Q: What does r²SCAN give for orthorhombic F6HgNa2 (Pnnm, orthorhombic)?
A: The atomic volume is 15 Å^3/atom.

Q: What does r²SCAN give for monoclinic AlCdSbTe2Zn (Cm, monoclinic)?
A: The atomic volume is 31 Å^3/atom.

Task: estimate the r²SCAN result for tetragonal CoIn3 (P42/mnm, tetragonal).
Answer: atomic volume 20 Å^3/atom
In the lab, CoIn3 (P42/mnm) shows a volume of 20.70 Å³/atom (diffraction).

Q: What does r²SCAN give for hexagonal CoGeHf (P-62m, hexagonal)?
A: The atomic volume is 15 Å^3/atom.

Task: estimate the r²SCAN result for trigonal Al2Si2Sr (P-3m1, trigonal).
Answer: atomic volume 23 Å^3/atom

Q: What does r²SCAN give for tetragonal AgCu2S4Sb (I-42m, tetragonal)?
A: The atomic volume is 21 Å^3/atom.

Q: What does r²SCAN give for trigonal Ce2S3Th (P-3m1, trigonal)?
A: The atomic volume is 24 Å^3/atom.

Task: estimate the r²SCAN result for tetragonal ordered ScMg0.75Zn0.25 (P4/mmm, tetragonal).
Answer: atomic volume 22 Å^3/atom

Q: What does HSE06+D3 give for orthorhombic Bi2S2Se (Pnma, orthorhombic)?
A: The atomic volume is 25 Å^3/atom.

Q: What does r²SCAN give for monoclinic Fe7Ga3 (C2/m, monoclinic)?
A: The atomic volume is 12 Å^3/atom.

Task: estimate the r²SCAN result for SrAgTeF (P4/nmm).
Answer: atomic volume 23 Å^3/atom

Task: estimate the r²SCAN result for RuPt8 (I4/mmm).
Answer: atomic volume 15 Å^3/atom

Q: What does HSE06 give for tetragonal BiCuMg30O32 (P4/mmm, tetragonal)?
A: The atomic volume is 10 Å^3/atom.

Task: estimate the HSE06 result for tetragonal Ba4Bi2O (I4mm, tetragonal).
Answer: atomic volume 38 Å^3/atom

Q: What does r²SCAN give for orthorhombic AlF3 (aluminum fluoride) (Cmcm, orthorhombic)?
A: The atomic volume is 12 Å^3/atom.
As measured, AlF3 (Cmcm) has a volume of 12.36 Å³/atom (diffraction).

Task: estimate the r²SCAN result for cubic MgRu2Ta (Fm-3m, cubic).
Answer: atomic volume 15 Å^3/atom

Task: estimate the r2SCAN+rVV10 result for rhombohedral ordered CdTe0.8Se0.2 (R3m, rhombohedral).
Answer: atomic volume 33 Å^3/atom

Q: What does r²SCAN give for tetragonal PTi3 (P42/n, tetragonal)?
A: The atomic volume is 15 Å^3/atom.

Task: estimate the r²SCAN result for ZrPd2Cu (Pmmn).
Answer: atomic volume 16 Å^3/atom

Q: What does HSE06+D3 give for trigonal Ge2I6Pb (P-31m, trigonal)?
A: The atomic volume is 36 Å^3/atom.

Task: estimate the r²SCAN result for double perovskite AlCa2O6Ta.
Answer: atomic volume 11 Å^3/atom

Task: estimate the r2SCAN+rVV10 result for cubic CuLi2Sb (F-43m, cubic).
Answer: atomic volume 15 Å^3/atom

Task: estimate the r²SCAN result for rhombohedral MoTi3V (R3m, rhombohedral).
Answer: atomic volume 16 Å^3/atom

Q: What does PBEsol give for hexagonal GeSb3Zr5 (P63/mcm, hexagonal)?
A: The atomic volume is 21 Å^3/atom.

Task: estimate the optB86b-vdW result for trigonal Ir2MgSn2 (P-3m1, trigonal).
Answer: atomic volume 19 Å^3/atom

Q: What does r2SCAN+rVV10 give for tetragonal As2CsRh2 (I4/mmm, tetragonal)?
A: The atomic volume is 23 Å^3/atom.

Task: estimate the r²SCAN result for Gd4Co3Ga16 (P4/mmm).
Answer: atomic volume 17 Å^3/atom

Q: What does HSE06 give for CuPt-ordered GaAlAs2 (R3m)?
A: The atomic volume is 23 Å^3/atom.

Q: What does r2SCAN+U give for triclinic O5TaW (P-1, triclinic)?
A: The atomic volume is 12 Å^3/atom.

Q: What does r²SCAN give for orthorhombic CuIr2Sm2 (Immm, orthorhombic)?
A: The atomic volume is 20 Å^3/atom.

Task: estimate the PBEsol result for cubic ordered Hf0.75Zr0.25C (Pm-3m, cubic).
Answer: atomic volume 12 Å^3/atom

Q: What does HSEsol give for monoclinic NaSb (P21/c, monoclinic)?
A: The atomic volume is 29 Å^3/atom.
In the lab, it shows a volume of 29.80 Å³/atom (diffraction).